Computed values

[LDA] 2H delafossite CuAlO2: mean atomic volume = 9.6 Å^3/atom; vs experimental value: volume = 9.99 Å³/atom (diffraction)
[r²SCAN] tetragonal Cs2RhF5 (P4/mmm, #123): calculated E_gap = 0.75 eV
[r²SCAN] tetragonal BaPdGeSi2 (I4mm, #107): mean atomic volume = 20.6 Å^3/atom
[WC] trigonal Al2Tl2SSe3 (P3m1, #156), -2% (0001) biaxial strain: mean atomic volume = 21.8 Å^3/atom
[r2SCAN+D3(BJ)] monoclinic B2ClBr5 (Pm, #6), at 8 GPa: mean atomic volume = 21.1 Å^3/atom
[PET-OMat-S (machine-learned potential)] monoclinic GeSi3 (P2/m, #10), -0.5% (010) biaxial strain: strain-induced change in total energy = 0.594 meV/atom, average in-plane normal stress (+ tensile, − compressive) = -0.900 GPa
[LDA] NaCdPS4 (I-4): formation energy = -0.64 eV per atom
[LDA] orthorhombic CaMgCd2O4 (Cmmm, #65): calculated E_gap = 0.38 eV
[r2SCAN+rVV10] trigonal PbZn3Se3Te (P3m1, #156): orientationally averaged effective hole mass (harmonic average) = 0.363 mₑ
[r²SCAN] cubic Sr2AlAsO6 (Fm-3m, #225) (remark: without LO-TO splitting): highest phonon wavenumber at q = 0 (without LO–TO splitting) = 800 cm-1
[HSE] orthorhombic MgHgTe2 (Pmn2_1, #31), at 1 GPa: lowest zone-centre optic mode frequency (negative when imaginary) = 22.87 cm-1
[GGA-PBEsol] tetragonal ZnGa2GeN4 (I-42m, #121), +3% (001) biaxial strain: strain-induced change in total energy = 14.26 meV/atom, average in-plane normal stress (+ tensile, − compressive) = 6.632 GPa
[HSE12] cubic AuZn (P2_13, #198) (remark: doubtful: the k-mesh, or the interpolation on it, may be too coarse): electronic density of states near the Fermi level (within about 0.2 eV) = 0.190 states/eV per atom
[MS-PBEl] cubic TaAlF6 (Fm-3m, #225): mean atomic volume = 24.6 Å^3/atom
[GGA-PBEsol] orthorhombic Rb2PdCl2FBr (Amm2, #38): bulk modulus K = 14 GPa
[WC] tetragonal Ti2Mo2Rh (I4/mmm, #139): electronic density of states near the Fermi level (within about 0.2 eV) = 0.475 states/eV per atom
[HSE] trigonal NiCu3Ga2 (P-3m1, #164): bulk modulus K = 114 GPa
[LAK] Pb2ZnSeTe2 (I-4m2): mean atomic volume = 40.1 Å^3/atom
[HSEsol] monoclinic W5Ru3 (Pm, #6): calculated E_gap = 0.00 eV
[PBE0] trigonal Hg6S2Se3Te (P3m1, #156) (remark: doubtful: the run may have ended in a false, metastable or unconverged electronic or spin state): calculated smallest direct gap = 0.754 eV
[r2SCAN+rVV10] cubic ZnGa2 (Fm-3m, #225): mean atomic volume = 17.7 Å^3/atom
[GGA-PBEsol] SiGe (P4322): calculated E_gap = 0.33 eV; vs experimental value: Si0.5Ge0.5 (alloy, amorphous): optical gap = 1.43 eV (film, hydrogenated a-Si,Ge:H, about 50 at.% Ge, magnetron sputtered, Tauc plot)
[GW (G0W0 from PBEsol)] trigonal CdSnF6 (P312, #149): calculated E_gap = 7.23 eV
[AM05] tetragonal LiO (P4_2/mnm, #136), +0.8% strain applied along the [100] axis: strain-induced change in total energy = -0.094 meV/atom, longitudinal stress in uniaxial tension (+) or compression (−) = -0.330 GPa
[r2SCAN+SOC] tetragonal ZrTaIr6 (P4/mmm, #123): electronic density of states near the Fermi level (within about 0.2 eV) = 0.482 states/eV per atom
[HSE] monoclinic BaBiAs (P2_1/m, #11): formation energy = -0.84 eV per atom
[GGA-PBEsol] Sn2PbSiO8 (Cmmm): mean atomic volume = 11.4 Å^3/atom
[PET-OMat-S (machine-learned potential)] MoIr3 (P63/mmc), +1.5% biaxial strain in the (0001) plane, other dimensions held: lowest zone-centre optic mode frequency (negative when imaginary) = 83.71 cm-1
[rVV10] orthorhombic TiTeS2 (Pmn2_1, #31): formation energy = -0.92 eV per atom
[N12] beta-cristobalite SiO2 (I-42d, #122), [110]–[001] shear strain: +1.5%: strain-induced change in total energy = 0.150 meV/atom, τ_shear = 0.510 GPa
[GGA-PBEsol] tetragonal HfZr2PbO8 (I-42m, #121), at 7.5 GPa (remark: without LO-TO splitting): highest phonon wavenumber at q = 0 (without LO–TO splitting) = 686 cm-1
[PET-OMAD-S (machine-learned potential)] tetragonal La2Ru2GeSi (P4mm, #99), at 4 GPa: mean atomic volume = 20.1 Å^3/atom